{"formula": "monoclinic Ti₅Cd₂", "sg": "C2/m, #12", "case": "on the lattice of Ti5In2", "xc": "r2SCAN meta-GGA", "density of states within about 0.2 eV of the Fermi level [states/eV per atom]": 1.251}
{"formula": "rhombohedral CH₆BF₄N₃", "sg": "R3m, #160", "case": "at 2 GPa", "xc": "r2SCAN+D3(BJ)", "volume [Å³ per atom]": 8, "observed": "CH6BF4N3 (R3m) at ambient pressure: volume 9.73 Å³/atom (diffraction)"}